Computed values

C8H16N2O8S2 (P-1, triclinic), -1% uniaxial strain along [001] | HSE06+D3 (remark: doubtful) | effective mass of electrons: 3.73 m₀
2H-CuGaO2 (P63/mmc, hexagonal), +1% uniaxial strain along [0001] | mBJ | calculated electronic band gap: 1.3 eV [expt.: unstrained CuGaO2 (phase not stated): optical gap 3.6 eV (direct absorption edge, at F and L points)]
Co2AgCu3 (P4/mmm) | PBEsol | wavenumber of the lowest-lying optical phonon at the Brillouin zone centre (negative if imaginary): 78.97 cm⁻¹
C10H6N2O4 (P-1, triclinic), at 1.5 GPa | PET-OMat-S+D3(BJ) (machine-learned potential) | mean atomic volume: 9 A^3/atom [expt.: C10H6N2O4 (P-1) at ambient pressure: volume 10.78 Å³/atom (diffraction)]